compound & space group & system & observed & method & remark & result \\
\hline
MoRu6Co3 & P3m1 & +1% biaxial strain in the (10-10) plane & - & PBEsol & - & net magnetic moment μ 0.38 μB/atom \\
chalcopyrite AgGaS2 & I-42d & +3% uniaxial strain along [100] & unstrained AgGaS2 (I-42d): volume 21.30 Å³/atom (diffraction) & r2SCAN & - & cell volume per atom 21.6 Å³ per atom \\
Ag2CuSbTe4 & I-4 & - & - & PBEsol & - & cell volume per atom 30.2 Å³ per atom \\
TiZr$_{2}$Se$_{3}$Te$_{2}$S & Cm & - & - & r2SCAN+D3(BJ) & - & calculated band gap 0.00 eV \\
NiAsO$_{2}$ & P1 & antiferromagnetic order between adjacent (110) planes & - & HSE06 & - & calculated band gap 1.92 eV \\
ordered Ga$_{0.25}$Al$_{0.75}$Sb & P$\bar{4}$3m & - & - & PBEsol & doubtful & ⟨ε$_{∞}$⟩ 13.72; zero-frequency electronic refractive index (directional average) 3.704 \\
Cu$_{4}$Zn$_{3}$ & Immm & external pressure of 7.5 GPa & - & r2SCAN & - & cell volume per atom 11.7 Å³ per atom \\
Ti5Ni3 & P4/mmm & +2.4% biaxial strain in the (001) plane & - & MS0 & - & DOS near E$_{F}$ (about ±0.2 eV) 0.927 states/eV per atom \\